compound  symmetry  system  lab value  method  remark  result
scandium nickel borocarbide  -  (100)-oriented film, approximately 8 Å thick, indexed in the unit cell of the ordered structure  -  WC  -  work function Φ 4.4 eV
SrCu₂O₂  Fddd, no. 70  Ga_Cu, substituted fraction x = 1/12  -  rev-vdW-DF2  doubtful: it includes the strain energy of another functional's geometry  substitution energy E_sub 0.1 eV
CaRu₂C₂  I4/mmm, no. 139  -  -  PET-OMat-S (machine-learned potential)  -  VRH shear modulus G 52.66 GPa; Hill Young's modulus EH 135.7 GPa; elastic constant C11 252.0 GPa; elastic constant C12 112.8 GPa; elastic constant C13 35.59 GPa; elastic constant C33 151.7 GPa
andalusite (Al₂SiO₅)  -  As_Si, substituted fraction x = 1/4  -  r2SCAN  -  total magnetization of the cell 1 μB; maximum local spin moment 0.191 μB
Ca₂FeReO₆  P2₁/c, no. 14  -  -  PET-OMat-S (machine-learned potential)  -  V/N 12 Å³ per atom
ordered In₀.₁₂₅Ga₀.₆₂₅Al₀.₂₅N  P-4m2, no. 115  P_N (next to 1 Al and 3 Ga), substituted fraction x = 1/16  -  PBEsol  -  substitution energy E_sub 2.0 eV
HfAt4  P-1  -  -  r2SCAN+D3(BJ)-ATM  -  calculated max. energy gap near EF 1.921 eV; calculated energy gap between occupied and unoccupied states 1.921 eV
silver aluminium oxide  P6₃/mmc, no. 194  B_Al, substituted fraction x = 1/8  -  SevenNet-0 (machine-learned potential)  -  substitution energy E_sub 3.7 eV
MgCoGa2  -  (010) film, about 7 Å thick (on the ordered crystal's own axes)  -  TM  -  near-Fermi-level density of states (DOS, window half-width ≈ 0.2 eV) 0.645 states/eV per atom
ordered In₀.₃₇₅Ga₀.₆₂₅Te₀.₁₂₅Se₀.₈₇₅  P3m1, no. 156  Al_Ga (site 3 of 5), substituted fraction x = 1/15  -  HSE06+D3(BJ)  -  calculated energy gap between occupied and unoccupied states 0.433 eV
CdSn4Te5  I4  (110) surface, 20.9 Å film  -  r2SCAN+SOC  -  near-Fermi-level density of states (DOS, window half-width ≈ 0.2 eV) 0.092 states/eV per atom
ZrNbMn₂  Fm-3m, no. 225  -  -  PBEsol  without LO-TO splitting  highest optical phonon frequency at Γ 244 cm-1
ordered Hf₀.₇₅Ti₀.₂₅Se₂  R-3m, no. 166  -  -  r2SCAN+D3(BJ)  -  V/N 25 Å³ per atom
Sc5Sb3S  P63/mcm  -  -  r2SCAN  -  near-Fermi-level density of states (DOS, window half-width ≈ 0.4 eV) 0.681 states/eV per atom
Mo₅B₂P  I4/mcm, no. 140  -  Debye temperature = 501 K (tetragonal Cr5B3 type, ceramic, calorimetric, heat capacity)  r2SCAN  -  elastic constant C33 380.4 GPa; elastic constant C44 146.2 GPa; Poisson's ratio (Voigt–Reuss–Hill average) 0.302; aggregate compressional wave velocity VP 7.230 km/s; polycrystalline transverse sound velocity 3.853 km/s; Debye temperature from elastic constants 554.3 K
Ir₃Co(1 0 0)  I4/mmm, no. 139  5.6 Å thick film  -  HSE06  doubtful  near-Fermi-level density of states (DOS, window half-width ≈ 0.2 eV) 0.629 states/eV per atom